{"compound": "monoclinic Ge4 Pd2 Sc3", "space_group": "#12", "system": "As_Ge (9-fold site), 1 in 12", "method": "HISS", "density of states N(E) averaged over approximately EF ± 0.4 eV [states/eV per atom]": 0.226}
{"compound": "tetragonal Ga1 Mg3 Sn4 Sr2", "space_group": "#115", "system": "neutral Ga_Sn (site 2 of 3), 30-atom cell", "method": "DFT-HSE06", "remark": "doubtful", "density of states N(E) averaged over approximately EF ± 0.4 eV [states/eV per atom]": 0.240}
{"compound": "orthorhombic C3 V4", "space_group": "#65", "system": "neutral v_C (site 1 of 2), 28-atom cell", "method": "HISS", "density of states N(E) averaged over approximately EF ± 0.4 eV [states/eV per atom]": 0.418}
{"compound": "hexagonal Al3 Ga1 Pd2 Sc3", "space_group": "#174", "method": "MS-PBEl", "density of states N(E) averaged over approximately EF ± 0.4 eV [states/eV per atom]": 0.564}
{"compound": "monoclinic Mo9 Ni1 Si6", "space_group": "#5", "system": "neutral Ni_Mo (6-fold site), 32-atom cell", "method": "DFT-HSE06", "density of states N(E) averaged over approximately EF ± 0.4 eV [states/eV per atom]": 0.391}
{"compound": "Co3Si", "space_group": "P63/mmc", "system": "As substituting for Si, 1 in 6", "method": "DFT-r2SCAN", "density of states N(E) averaged over approximately EF ± 0.4 eV [states/eV per atom]": 1.065}
{"compound": "rhombohedral Al2 C5 Si2 Zr2", "space_group": "#166", "system": "neutral V_Al, 33-atom cell", "method": "DFT-PBEsol", "density of states N(E) averaged over approximately EF ± 0.4 eV [states/eV per atom]": 0.237}
{"compound": "monoclinic As8 V1 W1", "space_group": "#5", "method": "DFT-PBEsol", "density of states N(E) averaged over approximately EF ± 0.4 eV [states/eV per atom]": 0.330, "excess enthalpy over a mechanical mixture of C2/c WAs4 and C2/c VAs4 [meV/atom]": -5.308}
{"compound": "tetragonal Ga4 Ge3 Sr2 Zn1", "space_group": "#115", "system": "neutral Zn_Ge (5-fold site), 30-atom cell", "method": "r2SCAN+SOC", "density of states N(E) averaged over approximately EF ± 0.4 eV [states/eV per atom]": 0.291}
{"compound": "tetragonal Ba1 Mg1 Pt2 Zn1", "space_group": "#119", "system": "Au_Pt, 1 in 10", "method": "HSE03", "density of states N(E) averaged over approximately EF ± 0.4 eV [states/eV per atom]": 0.324}
{"compound": "triclinic Cu10 I2 Sn5 Te13", "space_group": "#1", "system": "close pair", "method": "BEEF-vdW", "remark": "doubtful: the average over energy may be far from the value at the Fermi level itself, and can even change the other way", "density of states N(E) averaged over approximately EF ± 0.4 eV [states/eV per atom]": 0.331}
{"compound": "orthorhombic Al1 Pd1 Pt1", "space_group": "#62", "system": "neutral V_Al, 24-atom cell", "method": "DFT-r2SCAN", "density of states N(E) averaged over approximately EF ± 0.4 eV [states/eV per atom]": 0.358}
{"compound": "cubic Co1 In3 Mg1", "space_group": "#221", "method": "DFT-HSE06", "density of states N(E) averaged over approximately EF ± 0.4 eV [states/eV per atom]": 0.387, "stiffness matrix element C11 [GPa]": 138.9, "stiffness matrix element C12 [GPa]": 15.68, "stiffness matrix element C44 [GPa]": -4.10, "highest phonon frequency at q = 0 for the cell used in the calculation [cm⁻¹]": 287.8}
{"compound": "tetragonal Ca1 In6 Y1", "space_group": "#123", "method": "HISS", "density of states N(E) averaged over approximately EF ± 0.4 eV [states/eV per atom]": 0.385}
{"compound": "trigonal Au1 Bi2 Zr6", "space_group": "#157", "method": "DFT-PBEsol", "density of states N(E) averaged over approximately EF ± 0.4 eV [states/eV per atom]": 0.739}
{"compound": "tetragonal Mo2 O10 Ru1 V1", "space_group": "#75", "system": "neutral v_Mo, 28-atom cell", "method": "r2SCAN+rVV10", "density of states N(E) averaged over approximately EF ± 0.4 eV [states/eV per atom]": 0.155, "spin polarization around the Fermi energy [%]": 59.42, "total magnetization of the cell [μ_B]": 1.983, "maximum site-projected spin moment [μ_B]": 0.367}
{"compound": "tetragonal Ge3 O2 Sc4 Y2", "space_group": "#139", "system": "neutral V_Y, 33-atom cell", "method": "DFT-PBEsol", "density of states N(E) averaged over approximately EF ± 0.4 eV [states/eV per atom]": 0.415}
{"compound": "tetragonal Ba3 Cu2 Fe2 O5 Se2", "space_group": "#139", "system": "neutral Fe_Cu, 28-atom cell", "method": "DFT-HSE06", "remark": "not the ground state", "density of states N(E) averaged over approximately EF ± 0.4 eV [states/eV per atom]": 0.106, "spin polarization around the Fermi energy [%]": -99.99, "total magnetization of the cell [μ_B]": 23, "maximum site-projected spin moment [μ_B]": 3.955}
{"compound": "trigonal N2 Ta1 W1", "space_group": "#156", "system": "Se_N (next to 4 W), 25% Se", "method": "DFT-PBEsol", "density of states N(E) averaged over approximately EF ± 0.4 eV [states/eV per atom]": 0.458}
{"compound": "monoclinic Pd8 Pt1 Sr3", "space_group": "#12", "system": "neutral Sr_i, 36-atom cell", "method": "DFT-PBEsol", "density of states N(E) averaged over approximately EF ± 0.4 eV [states/eV per atom]": 0.587}
{"compound": "orthorhombic Co1 Ni1", "space_group": "#59", "method": "DFT-PBEsol", "density of states N(E) averaged over approximately EF ± 0.4 eV [states/eV per atom]": 1.056, "spin polarization around the Fermi energy [%]": -68.60, "maximum site-projected spin moment [μ_B]": 1.719, "experiment": "Co1 Ni1 (alloy, Fm-3m): ordered moment = 1.8 μB (for Co, neutron diffuse scattering)"}
{"compound": "orthorhombic Al4 Cu1 Nb1 Ru4", "space_group": "#38", "system": "neutral V_Al (next to 2 Cu and 6 Ru), 40-atom cell", "method": "DFT-r2SCAN", "density of states N(E) averaged over approximately EF ± 0.4 eV [states/eV per atom]": 0.305}
{"compound": "tetragonal spinel copper(II) chromite", "system": "Ag_Cu, 1 in 4", "method": "AM05", "density of states N(E) averaged over approximately EF ± 0.4 eV [states/eV per atom]": 0.531, "spin polarization around the Fermi energy [%]": 98.06, "total magnetization of the cell [μ_B]": 20, "maximum site-projected spin moment [μ_B]": 2.563}
{"compound": "orthorhombic Hf1 Si2 Ta3", "space_group": "#42", "system": "neutral V_Hf, 36-atom cell", "method": "DFT (LDA)", "density of states N(E) averaged over approximately EF ± 0.4 eV [states/eV per atom]": 0.574}
{"compound": "tetragonal Au2 Rh1 Zn3", "space_group": "#123", "method": "rev-vdW-DF2", "density of states N(E) averaged over approximately EF ± 0.4 eV [states/eV per atom]": 0.275}
{"compound": "tetragonal Ge2 Pd1 Zr2", "space_group": "#127", "system": "neutral B_i, 30-atom cell", "method": "DFT-HSE06", "density of states N(E) averaged over approximately EF ± 0.4 eV [states/eV per atom]": 0.291}
{"compound": "monoclinic Mo5 N8 V3", "space_group": "#10", "system": "neutral v_Mo (site 1 of 4), 32-atom cell", "method": "r2SCAN+SOC", "density of states N(E) averaged over approximately EF ± 0.4 eV [states/eV per atom]": 0.405}
{"compound": "MgYAl4", "space_group": "P-3m1", "method": "DFT-r2SCAN", "density of states N(E) averaged over approximately EF ± 0.4 eV [states/eV per atom]": 0.426}
{"compound": "orthorhombic Mo1 Si4 Ta1 Ti2", "space_group": "#25", "method": "DFT-r2SCAN", "density of states N(E) averaged over approximately EF ± 0.4 eV [states/eV per atom]": 0.483}
{"compound": "trigonal Co3 Fe3 Ni4", "space_group": "#156", "system": "Ru_Fe (site 3 of 3), 16.7% Ru", "method": "DFT (LDA)", "density of states N(E) averaged over approximately EF ± 0.4 eV [states/eV per atom]": 1.380, "spin polarization around the Fermi energy [%]": -20.15, "total magnetization of the cell [μ_B]": 24.55, "maximum site-projected spin moment [μ_B]": 2.180}
{"compound": "V2Fe3Ge", "space_group": "P63/mmc", "system": "neutral Fe vacancy, 36-atom cell", "method": "DFT-r2SCAN", "remark": "doubtful", "density of states N(E) averaged over approximately EF ± 0.4 eV [states/eV per atom]": 0.799, "spin polarization around the Fermi energy [%]": 16.99, "total magnetization of the cell [μ_B]": 29.84, "maximum site-projected spin moment [μ_B]": 2.613}
{"compound": "rhombohedral Ge1 Si3 Sn6", "space_group": "#160", "method": "DFT-r2SCAN", "remark": "doubtful", "density of states N(E) averaged over approximately EF ± 0.4 eV [states/eV per atom]": 0.116}